First-principles data

Task: estimate the PBE result for a (110) surface slab of aluminum (about 7 Å thick, with Fe for the outermost Al).
Answer: magnetic moment 0.45 μB/atom

Task: estimate the PBE result for Al2EuSi2 [P-3m1].
Answer: magnetic moment 1.37 μB/atom
In experiments on it, the saturation moment per atom is 1.4 μB (single crystal, in a saturating field, 2 K, SQUID magnetisation).

Q: What does PBE give for the (010) surface of W2MoCrN4 [Cm] (4.2 Å film)?
A: The magnetic moment is 0.11 μB/atom.

Q: What does r2SCAN give for KCrAs2S7 [C2]?
A: The magnetic moment is 0.27 μB/atom.

Task: estimate the PBEsol result for the (101) surface of KFe2As2 [I4/mmm] (7.1 Å film).
Answer: magnetic moment 0.62 μB/atom

Q: What does HSEsol give for H4MnO2BrCl [Cm] (remark: not the ground state)?
A: The magnetic moment is 0.56 μB/atom.

Q: What does PBE give for the (100) surface of dimanganese antimonide [P4/nmm] (7.7 Å film) (remark: not the ground state)?
A: The magnetic moment is 1.87 μB/atom.

Task: estimate the r2SCAN result for TiMo3C4 [P-6m2].
Answer: magnetic moment 0.13 μB/atom

Task: estimate the r2SCAN result for the (110) surface of PtCo2Fe3 [P4/mmm] (7.8 Å film).
Answer: magnetic moment 2.21 μB/atom

Task: estimate the PBE result for the (001) surface of B27 iron monoboride (4.0 Å film).
Answer: magnetic moment 0.99 μB/atom

Q: What does PBEsol give for CoRuGeSi [P21]?
A: The magnetic moment is 0.22 μB/atom.

Task: estimate the PBE result for the (100) surface of Co5Fe2 [C2/m] (12.2 Å film).
Answer: magnetic moment 1.91 μB/atom

Q: What does HSE06 give for a 2D sheet of CrVO2Cl2?
A: The magnetic moment is 0.83 μB/atom.

Task: estimate the PBEsol result for the (10-10) surface of PdCo [P63/mmc] (9.2 Å film).
Answer: magnetic moment 1.11 μB/atom

Q: What does PBEsol give for the (110) surface of L10 FePd [P4/mmm] (5.7 Å film)?
A: The magnetic moment is 1.74 μB/atom.

Q: What does HSE06 give for a 2D sheet of CoFeO4 [P2/m] (2 layers)?
A: The magnetic moment is 0.50 μB/atom.

Task: estimate the PBEsol result for PdNi3 [Pmmn].
Answer: magnetic moment 0.58 μB/atom
As measured, Ni0.75Pd0.25 (alloy, Fm-3m) has a saturation moment per atom of 0.59 μB.

Q: What does r2SCAN give for the (11-20) surface of NiCoRu [P3m1] (6.4 Å film) (remark: doubtful)?
A: The magnetic moment is 1.04 μB/atom.

Q: What does WC give for iron platinum [R-3m]?
A: The magnetic moment is 1.60 μB/atom.
Experiment gives FePt (L1_0, P4/mmm) a saturation moment per atom of 1.7 μB (approximate value, magnetometry).

Q: What does PBE give for the (110) surface of Cu2AuTi [P4/mmm] (8.9 Å film)?
A: The magnetic moment is 0.08 μB/atom.

Q: What does PBE give for Fe2CsAs2 [I4/mmm]?
A: The magnetic moment is 0.33 μB/atom.

Task: estimate the PBE result for Fe2N [Pbcn].
Answer: magnetic moment 0.99 μB/atom
In experiments on it, the saturation moment per atom is 0.033 μB (ζ, 0 K).

Task: estimate the PW91 result for AgNiMn2 [P4/mmm].
Answer: magnetic moment 2.14 μB/atom

Task: estimate the PBEsol result for Ti2NiMnO6 [R3] (remark: not the ground state).
Answer: magnetic moment 0.70 μB/atom

Q: What does rVV10 give for GeCr2SiSe6 [R3]?
A: The magnetic moment is 0.60 μB/atom.

Task: estimate the TPSS result for cobalt [Fm-3m].
Answer: magnetic moment 1.68 μB/atom
Experiment gives it a saturation moment per atom of 1.7 μB (close-packed cubic).

Q: What does PBE give for a (10-10) surface slab of CrPdSb2 (about 7 Å thick, with P for the outermost Sb)?
A: The magnetic moment is 0.64 μB/atom.

Task: estimate the PBEsol result for Mn2LaSi2 [I4/mmm].
Answer: magnetic moment 0.67 μB/atom
In experiments on it, the net moment is 0.688 μB/atom (give or take 0.08, the ferromagnetic component of a canted order, at 3 K, by neutron diffraction, on a powder).

Q: What does rSCAN give for NbWVTiO8 [Pmmm]?
A: The magnetic moment is 0.25 μB/atom.

Task: estimate the PBEsol result for the (110) surface of L10 NiFe [P4/mmm] (5.2 Å film) (remark: doubtful: the k-mesh, or the interpolation on it, may be too coarse).
Answer: magnetic moment 1.75 μB/atom

Q: What does r2SCAN give for the (100) surface of diiron arsenide [P4/nmm] (8.9 Å film)?
A: The magnetic moment is 1.64 μB/atom.

Q: What does PBE give for the (110) surface of Ni2CoMn [Pmmm] (4.1 Å film) (remark: doubtful)?
A: The magnetic moment is 1.70 μB/atom.